{"compound": "sodium vanadium oxide Na₄V₂O₇", "space_group": "P2₁2₁2₁, No. 19", "method": "r²SCAN", "E_f [eV atom⁻¹]": -2.43, "measured": "Na4V2O7 (phase not stated): formation enthalpy = -2917 kJ/mol (hexagonal)"}
{"compound": "ZrGeSi", "space_group": "Cmcm, No. 63", "method": "r²SCAN", "E_f [eV atom⁻¹]": -0.65}
{"compound": "Cs₂BeSiO₄", "space_group": "F4̄3m, No. 216", "method": "r²SCAN", "E_f [eV atom⁻¹]": -2.56}
{"compound": "Hg2In3As3Se2", "space_group": "C2221", "system": "no spin", "method": "PBE", "E_f [eV atom⁻¹]": -0.24}
{"compound": "YPtIn", "space_group": "P-62m", "method": "r²SCAN", "E_f [eV atom⁻¹]": -1.13}
{"compound": "thorium sulfide Th₃S₂", "space_group": "I4/mmm, No. 139", "method": "PBE", "E_f [eV atom⁻¹]": -1.38}
{"compound": "Na₃Mg₂SbO₆", "space_group": "C2/m, No. 12", "method": "r²SCAN", "E_f [eV atom⁻¹]": -2.25}
{"compound": "YNiSn intermetallic", "space_group": "Pnma, No. 62", "method": "PBE", "E_f [eV atom⁻¹]": -0.69}
{"compound": "Cu2GeS3", "space_group": "Imm2", "method": "r²SCAN", "E_f [eV atom⁻¹]": -0.41, "measured": "Cu2GeS3 (Cc): formation enthalpy = -214 kJ/mol, or -0.369 eV per atom (by electromotive force measurements)"}
{"compound": "CaNi4Ga2", "space_group": "P42/mnm", "method": "r²SCAN", "E_f [eV atom⁻¹]": -0.34}
{"compound": "Eu2H3I", "space_group": "P-3m1", "method": "r²SCAN", "E_f [eV atom⁻¹]": -1.00}
{"compound": "BaGd₃Pt₄ intermetallic", "space_group": "Pmmn, No. 59", "method": "BEEF-vdW", "E_f [eV atom⁻¹]": -1.10}
{"compound": "strontium bismuth copper oxide Sr₂BiCuO₆", "space_group": "C2/m, No. 12", "method": "r²SCAN", "E_f [eV atom⁻¹]": -1.78}
{"compound": "K6CuBiO2", "space_group": "C2/m", "method": "r2SCAN+rVV10", "E_f [eV atom⁻¹]": -0.92}
{"compound": "La₃C₄Cl", "space_group": "Immm, No. 71", "method": "r2SCAN+rVV10", "E_f [eV atom⁻¹]": -0.85}
{"compound": "potassium tetrafluoropalladate(II)", "space_group": "C2/m, No. 12", "method": "r2SCAN+rVV10", "E_f [eV atom⁻¹]": -2.41}
{"compound": "Sr₉Sb₂Se₆", "space_group": "P3̄1m, No. 162", "method": "r2SCAN+rVV10", "E_f [eV atom⁻¹]": -1.97}
{"compound": "ScPd2Sb", "space_group": "Fm-3m", "method": "r²SCAN", "E_f [eV atom⁻¹]": -0.85}
{"compound": "tungsten boride W₅B₂", "space_group": "Cmmm, No. 65", "system": "spin-paired calculation", "method": "r²SCAN", "E_f [eV atom⁻¹]": -0.20}
{"compound": "Tl2SnF6", "space_group": "P-3m1", "method": "r2SCAN+rVV10", "E_f [eV atom⁻¹]": -2.49}
{"compound": "diplatinum silicide", "space_group": "Pnma, No. 62", "method": "r²SCAN", "E_f [eV atom⁻¹]": -0.65, "measured": "Pt2Si (I4/mmm): formation enthalpy = -213.4 kJ/mol"}
{"compound": "gallium oxide chloride", "space_group": "P4/nmm, No. 129", "method": "r2SCAN+rVV10", "E_f [eV atom⁻¹]": -1.75}
{"compound": "RaBaO2", "space_group": "R-3m", "method": "r²SCAN", "E_f [eV atom⁻¹]": -2.64}
{"compound": "yttrium silver sulfide YAgS₂", "space_group": "P1, No. 1", "method": "r²SCAN", "E_f [eV atom⁻¹]": -1.54}
{"compound": "K2SrBr3Cl", "space_group": "P-4", "method": "r²SCAN", "E_f [eV atom⁻¹]": -2.24}
{"compound": "sodium tetrahydroaluminate", "space_group": "I4₁/a, No. 88", "method": "rev-vdW-DF2", "E_f [eV atom⁻¹]": -0.19, "measured": "formation enthalpy = -27 kcal/mol (298 K, crystalline)"}
{"compound": "Rh₂GeSb", "space_group": "Pmn2₁, No. 31", "system": "spin-paired calculation", "method": "r²SCAN", "E_f [eV atom⁻¹]": -0.55}
{"compound": "NaSi₂H", "space_group": "P3m1, No. 156", "method": "r²SCAN", "E_f [eV atom⁻¹]": -0.09}
{"compound": "HfPdPb", "space_group": "P4mm", "method": "r2SCAN+rVV10", "E_f [eV atom⁻¹]": -0.36}
{"compound": "ordered Mg₀.₅Zn₀.₅Pt", "space_group": "P4/mmm, No. 123", "method": "r²SCAN", "E_f [eV atom⁻¹]": -0.78}
{"compound": "Sc3AlH", "space_group": "Pm-3m", "method": "r2SCAN+rVV10", "E_f [eV atom⁻¹]": -0.40}
{"compound": "rubidium potassium copper phosphide RbKCuP", "space_group": "Pnma, No. 62", "method": "r2SCAN+rVV10", "E_f [eV atom⁻¹]": -0.41}